DFT results

Compound	Symmetry	System	Functional	Calculated width of the largest electronic gap close to EF [eV]	Calculated occupied-unoccupied gap [eV]	experimental value
HfZrTi₂O₈	No. 3	-	HSE	4.693	4.693	-
WSSe	No. 187	vanadium incorporated on the W sublattice (next to 6 Se), 1-in-12 replacement	PBE+D3(BJ)	0.764	0.000	WSSe (P3m1): optical gap 1.89 eV (film, 1 layer, 4 K, reflectance contrast and photoluminescence)
SbAsO₄	-	N_O center (site 3 of 3) in a sheet, 1-in-16 replacement	PBEsol+D3	2.421	1.005	-
Cu₄InGa₃O₈	No. 10	-	rVV10	0.755	0.755	-
Mg₂CdZn₃S₆	No. 156	Mg_Zn (q = 0) center (site 1 of 3), 36-atom supercell	HSE06@PBE	3.038	3.038	-
Sn₉Si₃O₁₆	No. 21	Va_O (q = 0) center (site 5 of 6), 28-atom supercell	GGA-PBEsol	1.026	0.000	-
GeSi₅N₈	No. 6	-	GGA-PBEsol	3.930	3.930	-
Al₂SeS	-	two-dimensional structure	HSE	2.770	2.770	-